DFT results

compound & space group & system & theory & remark & result & observed \\
\hline
HfGeSiO6 & P2 & - & DFT (r2SCAN) & - & ρ_calc 3.864 g/cm^3; ⟨d_NN⟩ 1.689 Å; unit cell dimension a 5.312 Å; b-axis lattice constant 6.091 Å; cell length c 5.606 Å; lattice parameter β (conventional cell) 117.3 degrees & - \\
CO2 & I-42d & - & DFT (PBEsol) & - & ρ_calc 3.210 g/cm^3; ⟨d_NN⟩ 1.394 Å; unit cell dimension a 3.916 Å; cell length c 5.939 Å; average distance from the C site to its 4 nearest neighbors 1.394 Å & CO2 (cubic, Pa-3): density = 1.56 g/cm³ (194 K) \\
PdNi & R-3m, no. 166 & - & DFT (PBEsol) & - & ρ_calc 10.79 g/cm^3; ⟨d_NN⟩ 2.587 Å; unit cell dimension a 2.653 Å; cell length c 12.51 Å; average distance from the Pd site to its 12 nearest neighbors 2.620 Å & - \\
beta-MnO2 & P42/mnm & - & DFT (PBEsol) & not the ground state & ρ_calc 5.242 g/cm^3; ⟨d_NN⟩ 1.871 Å; unit cell dimension a 4.400 Å; cell length c 2.845 Å; average distance from the Mn site to its 6 nearest neighbors 1.879 Å & density = 5.234 g/cm³ (pyrolusite, X-ray), a = 4.396, c = 2.871 Å (β, rutile type) \\
ordered Hf0.25Ti0.75O2 & Imm2, no. 44 & - & DFT (PBE) & - & ρ_calc 5.568 g/cm^3; ⟨d_NN⟩ 1.972 Å; unit cell dimension a 6.649 Å; b-axis lattice constant 6.657 Å; cell length c 12.13 Å & - \\
Cu3Au-type CdPt3 & - & - & DFT (PBE) & doubtful & ρ_calc 17.56 g/cm^3 & - \\
Pd2CoSi6 & Immm, no. 71 & - & DFT (PBE) & - & ρ_calc 5.392 g/cm^3; ⟨d_NN⟩ 2.372 Å; unit cell dimension a 3.907 Å; b-axis lattice constant 5.861 Å; cell length c 11.84 Å; average distance from the Pd site to its 8 nearest neighbors 2.508 Å & - \\
AlHfC2 & P4/mmm, no. 123 & - & DFT (PBE) & - & ρ_calc 8.259 g/cm^3; ⟨d_NN⟩ 2.240 Å; unit cell dimension a 3.209 Å; cell length c 4.480 Å; average distance from the Al site to its 6 nearest neighbors 2.260 Å & - \\
ZnRe & Pm-3m, no. 221 & - & DFT (PBEsol) & - & ρ_calc 15.43 g/cm^3; ⟨d_NN⟩ 2.601 Å; unit cell dimension a 3.003 Å; average distance from the Re site to its 8 nearest neighbors 2.601 Å & - \\
Co2ThGe2 & P4/nmm, no. 129 & spins alternating (100) planes & DFT (PBEsol) & - & ρ_calc 10.31 g/cm^3; ⟨d_NN⟩ 2.512 Å & - \\
C14 VBe2 & - & - & DFT (PBEsol) & - & ρ_calc 4.024 g/cm^3; ⟨d_NN⟩ 2.254 Å; unit cell dimension a 4.337 Å; cell length c 6.989 Å; average distance from the V site to its 16 nearest neighbors 2.557 Å & density = 3.8 g/cm³ (specific gravity), a = 4.394, c = 7.144 Å \\
Nb2ZrN3 & C2/m, no. 12 & - & DFT (r2SCAN) & - & ρ_calc 7.833 g/cm^3; ⟨d_NN⟩ 2.202 Å; unit cell dimension a 13.82 Å; b-axis lattice constant 3.142 Å; cell length c 6.326 Å; lattice parameter β (conventional cell) 99.96 degrees & - \\
AlGa4InAs6 & R3, no. 146 & - & DFT (PBEsol) & - & ρ_calc 5.119 g/cm^3; ⟨d_NN⟩ 2.463 Å; unit cell dimension a 6.997 Å; cell length c 19.97 Å; average distance from the As site to its 4 nearest neighbors 2.483 Å & - \\
ordered Ba0.5Sr0.5HfO3 & P4/mmm, no. 123 & at 4.5 GPa & DFT (r2SCAN) & - & ρ_calc 8.156 g/cm^3 & - \\
beta-germanium(IV) nitride & P6_3/m, no. 176 & started as P63/m & DFT (PBEsol) & - & ρ_calc 5.258 g/cm^3; ⟨d_NN⟩ 1.836 Å; unit cell dimension a 8.051 Å; cell length c 3.082 Å; smallest separation between any germanium atom and another atom 1.834 Å & a = 8.028, c = 3.077 Å (β); Ge3N4 (rhombohedral, R-3): density = 5.25 g/cm³ (pycnometry) \\
PdFe2 & I4/mmm, no. 139 & - & DFT (PBEsol) & - & ρ_calc 9.559 g/cm^3; ⟨d_NN⟩ 2.577 Å; unit cell dimension a 2.600 Å; cell length c 11.21 Å; average distance from the Pd site to its 12 nearest neighbors 2.633 Å & - \\
PNbO4 & Cmmm, no. 65 & - & DFT (PBEsol) & - & ρ_calc 5.530 g/cm^3; ⟨d_NN⟩ 1.761 Å; unit cell dimension a 6.504 Å; b-axis lattice constant 6.532 Å; cell length c 2.656 Å; average distance from the P site to its 6 nearest neighbors 1.723 Å & - \\
Sc2Zr2Al3 & P6/mmm & - & DFT (PBEsol) & - & ρ_calc 4.297 g/cm^3; ⟨d_NN⟩ 2.798 Å; unit cell dimension a 5.437 Å; cell length c 5.332 Å; average distance from the Zr site to its 8 nearest neighbors 2.945 Å & - \\
rock-salt chromium mononitride & Fm-3m, no. 225 & - & DFT (PBE) & not the ground state & ρ_calc 6.164 g/cm^3; ⟨d_NN⟩ 2.072 Å; unit cell dimension a 4.143 Å; average distance from the Cr site to its 6 nearest neighbors 2.072 Å & density = 6.1 g/cm³ (B1, X-ray density), a = 4.14 Å (cubic B1 rocksalt, paramagnetic, 300 K) \\
TaNbP2 & P3m1 & - & DFT-LDA & - & ρ_calc 7.549 g/cm^3; ⟨d_NN⟩ 2.390 Å; unit cell dimension a 3.327 Å; cell length c 7.706 Å; average distance from the P site to its 4 nearest neighbors 2.408 Å & - \\
Pb & I41/amd & - & DFT (r2SCAN) & - & ρ_calc 10.71 g/cm^3; ⟨d_NN⟩ 3.215 Å; unit cell dimension a 6.210 Å; cell length c 3.333 Å; average distance from the Pb site to its 6 nearest neighbors 3.254 Å & Pb (Fm-3m): density = 11.34 g/cm³ (cast) \\
SbInP2 & Cm, no. 8 & - & DFT (PBEsol) & - & ρ_calc 5.257 g/cm^3; ⟨d_NN⟩ 2.556 Å; unit cell dimension a 14.93 Å; b-axis lattice constant 3.980 Å; cell length c 9.539 Å; lattice parameter β (conventional cell) 93.58 degrees & - \\
Bi2In2ScAs & P-6m2, no. 187 & - & r²SCAN+D3(BJ) & - & ρ_calc 6.068 g/cm^3; ⟨d_NN⟩ 2.737 Å; unit cell dimension a 4.658 Å; cell length c 11.18 Å; average distance from the Bi site to its 4 nearest neighbors 3.064 Å & - \\
WC-type NbN & P-6m2 & - & DFT (r2SCAN) & - & ρ_calc 8.174 g/cm^3; ⟨d_NN⟩ 2.230 Å; unit cell dimension a 2.953 Å; cell length c 2.877 Å; smallest separation between any niobium atom and another atom 2.230 Å & a = 2.94, c = 2.79 Å (diffraction); NbN (δ, cubic, Fm-3m): density = 8.3 g/cm³ \\
B20 nickel monosilicide & P2_13, no. 198 & +2% uniaxial strain along [001] & DFT (PBE) & - & ρ_calc 6.228 g/cm^3; ⟨d_NN⟩ 2.368 Å; minimum distance from Si to its nearest neighbors 2.368 Å; maximum first-shell Si–neighbour separation r_max 2.475 Å; average lateral strain -0.810 % & unstrained NiSi (orthorhombic, Pnma): density = 5.97 g/cm³ (calculated from X-ray lattice constants) \\
titanium orthosilicate & I-4, no. 82 & - & DFT (PBEsol) & - & ρ_calc 1.880 g/cm^3; ⟨d_NN⟩ 1.655 Å; unit cell dimension a 5.591 Å; cell length c 7.908 Å & - \\
HfTaSi2 & Immm & - & DFT (PBEsol) & - & ρ_calc 10.64 g/cm^3; ⟨d_NN⟩ 2.623 Å; unit cell dimension a 3.682 Å; b-axis lattice constant 4.683 Å; cell length c 7.521 Å; average distance from the Hf site to its 12 nearest neighbors 2.872 Å & - \\
PbGeO4 & Cmmm, no. 65 & - & DFT (PBE) & - & ρ_calc 7.821 g/cm^3; ⟨d_NN⟩ 1.972 Å; unit cell dimension a 6.707 Å; b-axis lattice constant 6.851 Å; cell length c 3.178 Å; average distance from the Pb site to its 6 nearest neighbors 2.178 Å & - \\
Pd3Co3Mo2 & Pmmm, no. 47 & - & DFT (PBEsol) & - & ρ_calc 11.03 g/cm^3; ⟨d_NN⟩ 2.572 Å; unit cell dimension a 3.595 Å; b-axis lattice constant 3.847 Å; cell length c 7.486 Å; average distance from the Pd site to its 12 nearest neighbors 2.647 Å & - \\
pyrite-type palladium diarsenide & - & - & DFT (PBE) & - & ρ_calc 7.584 g/cm^3; ⟨d_NN⟩ 2.484 Å; unit cell dimension a 6.077 Å; average distance from the Pd site to its 6 nearest neighbors 2.536 Å & density = 7.94 g/cm³ (pyrite, 298 K), a = 5.98 Å (pyrite) \\
RuTiBa2O6 & Fm-3m, no. 225 & - & DFT (PBE) & - & ρ_calc 6.593 g/cm^3; ⟨d_NN⟩ 2.175 Å; unit cell dimension a 8.059 Å; average distance from the Ba site to its 12 nearest neighbors 2.849 Å & - \\
InBN2 & P-6m2, no. 187 & - & r²SCAN+rVV10 & - & ρ_calc 4.246 g/cm^3; ⟨d_NN⟩ 1.864 Å; unit cell dimension a 3.229 Å; average distance from the In site to its 3 nearest neighbors 1.864 Å & - \\